Simulation summary

Q: What does DFT-LDA give for WMoSe4 [No. 187] (+2% biaxial strain in the (0001) plane, other dimensions held)?
A: The directional harmonic mean hole mass ⟨1/mh*⟩⁻¹ is 0.807 m_0, the total energy per atom referenced to zero strain is 10.95 meV atom⁻¹ and the half-trace of the in-plane stress tensor (compression negative) is 4.510 GPa.

Task: estimate the DFT-LDA result for Ga2O3 [No. 206] (at 5 GPa).
Answer: calculated E_gap 2.35 eV
Experiment gives Ga2O3 (monoclinic, C2/m) at ambient pressure a band gap of 4.9 eV.

Q: What does GGA-PBE give for HfOS [F-43m]?
A: The heat of formation is -1.81 eV per atom.

Q: What does GGA-PBE give for an ultrathin sheet of ZrTiSn2S8 (+1.5% biaxial strain in its plane)?
A: The valence band maximum below the vacuum level is 6.96 eV.

Q: What does PBE+D3(BJ) give for Ga3Al2As4Sb [R3m] (-1.6% biaxial strain in the (0001) plane)?
A: The calculated E_gap is 0.00 eV.

Q: What does HSE06 hybrid DFT give for In2CdF4 [I4/mmm]?
A: The calculated minimum direct band gap is 3.576 eV.

Q: What does SevenNet-l3i5 (machine-learned potential) give for MgHgSe2 [P3m1] (-2.25% uniaxial strain along [1-100], other dimensions held)?
A: The lowest Γ-point phonon frequency excluding acoustic modes (imaginary reported as negative) is 36.70 cm^-1.

Q: What does MACE-MPA-0 (machine-learned potential) give for LiCo2O3 [C2/c]?
A: The cell volume per atom is 9.2 Å³ per atom.

Q: What does GW (G0W0 from PBE) give for cubic perovskite CaSnO3 [No. 221]?
A: The calculated E_gap is 2.86 eV.
When CaSnO3 (perovskite, Pnma) is measured, the optical gap is 4.44 eV.

Q: What does r2SCAN+rVV10 give for TiVI6 [No. 162] (+0.5% uniaxial strain along [0001])?
A: The max. atomic spin moment ms is 2.354 μB.

Q: What does r2SCAN meta-GGA give for LuTaO4 [No. 115]?
A: The cell volume per atom is 11.2 Å³ per atom.
Experiment gives LuTaO4 (P2/c) a volume of 11.92 Å³/atom (diffraction).

Q: What does SevenNet-l3i5+D3(BJ) (machine-learned potential) give for Sn2GeSiO8 [No. 82] (remark: without LO-TO splitting)?
A: The highest-frequency Γ mode without LO–TO splitting is 844 cm^-1.

Task: estimate the PBE+U result for Rb5Co2FeO6 [No. 122].
Answer: a-axis lattice constant 8.727 angstrom and c-axis length 14.96 angstrom

Q: What does GGA-PBE give for SrAl2SnO6 [No. 155]?
A: The heat of formation is -2.43 eV per atom.

Task: estimate the GGA-PBEsol result for Mo2IrCu [No. 25] (at 4 GPa).
Answer: longest Ir bond length in the first coordination shell 2.780 angstrom and dilatation ΔV/V -1.349 %

Task: estimate the BLYP result for layered LiCoO2.
Answer: electron band mass 1.52 m_0